Calculations on Ag2GeHg2O5 (space group C2) with r2SCAN+rVV10 yield a volume of 15.2 Å³ per atom.

With r2SCAN+rVV10, we obtain for Fe2S7Zr (space group Pmn21) a volume of 16.5 Å³ per atom.

With r2SCAN+U, we obtain for Al13Cr6Li9O30 (space group P-1) a volume of 8.9 Å³ per atom.

With DFT-r2SCAN, we obtain for SiTi8 (space group P6/mmm) a volume of 16.2 Å³ per atom.

Calculations on Fe2GaNd6 (space group Immm) with DFT-r2SCAN yield a volume of 28.0 Å³ per atom.

Calculations on Cu2O4Zr (space group P2) with DFT-r2SCAN yield a volume of 10.9 Å³ per atom.

With r2SCAN+rVV10, we obtain for F8SeTi (space group Pna21) a volume of 14.1 Å³ per atom.

Calculations on ZrWSe4 (space group P3) with r2SCAN+rVV10 yield a volume of 24.1 Å³ per atom.

With r2SCAN+rVV10, we obtain for SrBi5O9 (space group P1) a volume of 17.0 Å³ per atom.

Calculations on CoN3Nb2 (space group P-62m) with DFT-r2SCAN yield a volume of 10.8 Å³ per atom.

With DFT-r2SCAN, we obtain for Fe2MgN3Sc (space group Cm) a volume of 11.2 Å³ per atom.

Calculations on BNb4 (space group Pmmn) with DFT-r2SCAN yield a volume of 15.4 Å³ per atom.

Calculations on GaHfN2 (space group P2/m) with DFT-r2SCAN yield a volume of 12.2 Å³ per atom.

With r2SCAN+U, we obtain for Fe2KLaO12Os2Sr2 (space group P4/mmm) a volume of 12.1 Å³ per atom.

With r2SCAN+U, we obtain for HfNiO3 (space group R3c) a volume of 11.2 Å³ per atom.

Calculations on Co8GeS8 (space group Fm-3m) with DFT-r2SCAN yield a volume of 15.6 Å³ per atom.

Calculations on Be2Fe3Gd (space group P6/mmm) with DFT-r2SCAN yield a volume of 13.3 Å³ per atom.

Calculations on N2S2Y2Zr (space group I4/mcm) with r2SCAN+rVV10 yield a volume of 21.6 Å³ per atom.

With DFT-r2SCAN, we obtain for O6RaSnW (space group P21/m) a volume of 17.3 Å³ per atom.

With r2SCAN+rVV10, we obtain for In3Mg3Pd3Sb8 (space group R3m) (without spin polarization) a volume of 26.6 Å³ per atom.

When AsLa (Fm-3m) is measured, the volume is 28.72 Å³/atom (diffraction). Calculations on rock-salt AsLa with r2SCAN+rVV10 yield a volume of 29.4 Å³ per atom.

Calculations on Nb2O5Ta (space group P21/m) with DFT-r2SCAN yield a volume of 11.2 Å³ per atom.

Calculations on GeIr2O7 (space group P-421m) with r2SCAN+rVV10 yield a volume of 10.5 Å³ per atom.

With DFT-r2SCAN, we obtain for Zn3RuO5 (space group Pnma) a volume of 11.6 Å³ per atom.